Computed values

Formula  Space group  System  expt.  Functional  Remark  Result
LaAlWO6 (11-20)  P312  t_film = 5.1 Å  -  PBEsol  -  electron affinity 4.5 eV
In2Al3Sb5  Cm  Hg substituting for In, 1 in 6  -  r2SCAN+SOC  doubtful: it includes the strain energy of another functional's geometry  substitutional energy 0.9 eV
Sr2SnS3  C2/c  -  -  PBEsol  -  median of the energy distribution of optical transitions 4.241 eV
La2Au4Ag3  -  (001) surface slab, thickness: approx. 7 Å, indexing: ordered cell, substitution: Zn for outermost Au  -  LDA  -  electron work function 3.9 eV
Li2MnTeO6  C2  -  -  r2SCAN  -  unit cell dimension a 5.142 angstrom; b-axis lattice constant 8.566 angstrom; lattice constant c 5.251 angstrom
MnAl2Ge (001)  Cmcm  t_film = 15.7 Å  -  PET-OMat-S (machine-learned potential)  -  E_surf 1.4 J/m²
WMoSSe3  R3m  neutral S interstitial, 24-atom cell  -  HISS  doubtful: the cell, or its vacuum, may be too small for this result  calculated maximum bandgap in the neighbourhood of the Fermi energy 0.364 eV; calculated HOMO-LUMO gap 0.364 eV
LiVSe2 (11-20)  R3m  t_film = 13.4 Å  -  LDA  -  calculated E_gap 0.3 eV
chalcopyrite In0.5Ga0.5Sb (110)  -  t_film = 11.2 Å  -  MS-PBEl  -  ionisation energy 4.5 eV
Ca2AuAg  Fm-3m  Pb substituting for Au, 1 in 8  -  LDA  -  average DOS within approximately ±0.4 eV of the Fermi level 0.595 states/eV per atom
V6WGe  Amm2  neutral Ge-on-V antisite (site 3 of 4), 32-atom cell, from the pure elements  -  r2SCAN  -  defect formation energy 0.4 eV
MgPb3S3Se  Cm  -  -  TASK  -  conduction-band effective mass 0.28 m0
NiCdF6  R-3  neutral Cd-on-Ni antisite, 32-atom cell  -  HSE06  -  calculated maximum bandgap in the neighbourhood of the Fermi energy 1.794 eV; calculated HOMO-LUMO gap 1.703 eV; net spin magnetic moment per cell 2 μ_B; maximum local spin moment 0.313 μ_B
MnGe4Se5  -  (100) surface slab, slab thickness of about 9 Å  -  PBEsol  -  magnetic moment 0.5 μB per atom
BaNi2Si (11-20)  P63/mmc  t_film = 10.0 Å  -  HSE06  doubtful: it includes the strain energy of another functional's geometry  E_surf 1.0 J/m²
GeSi5  R32  (10-11) surface, 11.1 Å film, hydrogen-capped  -  TASK  -  ionisation energy 4.8 eV
zinc telluride  -  Be atom occupying a Zn lattice site (Be_Zn), 1 out of 16  -  PET-OMat-S (machine-learned potential)  -  substitutional energy 0.3 eV
Sb2SeTe2  C2/m  two-dimensional structure, 1L  -  PET-OMAD-S+D3(BJ) (machine-learned potential)  -  enthalpy of formation 0.0 eV atom⁻¹
Ba2SrMnS5O  I4mm  -  -  r2SCAN  doubtful: it includes the strain energy of another functional's geometry  enthalpy of formation -1.6 eV atom⁻¹
Rh4CoAl5  P4/mmm  -  -  r2SCAN+rVV10  -  V/N 13 Å³/atom
wurtzite-derived beryllium silicon nitride  -  -  a = 4.977, b = 5.747, c = 4.674 Å (diffraction, on the paper's own axes)  HSE06  -  unit cell dimension a 4.963 angstrom; b-axis lattice constant 5.729 angstrom; lattice constant c 4.660 angstrom
Ta2NiGe (100)  P21/m  t_film = 9.6 Å  -  HSE12  -  electron work function 3.6 eV
L12 VPd3  -  Mo atom occupying a vanadium lattice site (Mo_V), 25% Mo substitution  -  PBEsol  -  unit cell dimension a 3.852 angstrom; average bond length at the dopant site (12 nearest neighbors) 2.722 angstrom; atomic volume change ΔΩ/Ω0 1.148 %
Ga8NP7  R3  neutral antisite Ga on the P sublattice (Ga_P) (site 3 of 3), 32 atoms per supercell  -  HISS  -  calculated maximum bandgap in the neighbourhood of the Fermi energy 0.610 eV; calculated HOMO-LUMO gap 0.610 eV
CuIn4MnSe8  R3m  neutral In vacancy defect (Vac_In) (4-fold site), 28 atoms per supercell  -  HSE06  -  net spin magnetic moment per cell 5.006 μ_B; maximum local spin moment 3.998 μ_B
4Hc-tantalum diselenide  -  -  -  r2SCAN+rVV10  -  average DOS within approximately ±0.4 eV of the Fermi level 0.633 states/eV per atom
SrCa2Cu9  C2/m  Fe atom occupying a Cu lattice site (Fe_Cu) (site 2 of 3), 1 out of 27  -  WC  -  average DOS within approximately ±0.4 eV of the Fermi level 0.495 states/eV per atom; degree of spin polarisation around EF -13.34 %; net spin magnetic moment per cell 2.448 μ_B; maximum local spin moment 2.484 μ_B
RhNiCu2  C2/m  -  -  PBEsol  -  enthalpy of formation 0.1 eV atom⁻¹
CoNi2Al2  -  (10-11) surface slab, thickness: approx. 9 Å, indexing: ordered cell, substitution: In for outermost Al  -  r2SCAN  -  average DOS within approximately ±0.2 eV of the Fermi level 0.705 states/eV per atom
Ca6VO8  Fm-3m  -  -  r2SCAN  doubtful: it includes the strain energy of another functional's geometry  enthalpy of formation -3.1 eV atom⁻¹
Hf2TaMoSi2  Pmc21  neutral Ta interstitial, 24-atom cell, from the pure elements  -  HSE06  doubtful: it includes the strain energy of another functional's geometry  defect formation energy 7.3 eV
TiMnIrZn  F-43m  -  -  r2SCAN+rVV10  -  average DOS within approximately ±0.2 eV of the Fermi level 0.640 states/eV per atom; average electron speed at the Fermi level 3.152 10⁵ m/s; degree of spin polarisation around EF -21.16 %; maximum local spin moment 3.874 μ_B